{"compound": "hcp Tc", "method": "r2SCAN+rVV10", "average volume per atom [Å³ per atom]": 14.1, "lab value": "volume = 14.30 Å³/atom (diffraction)"}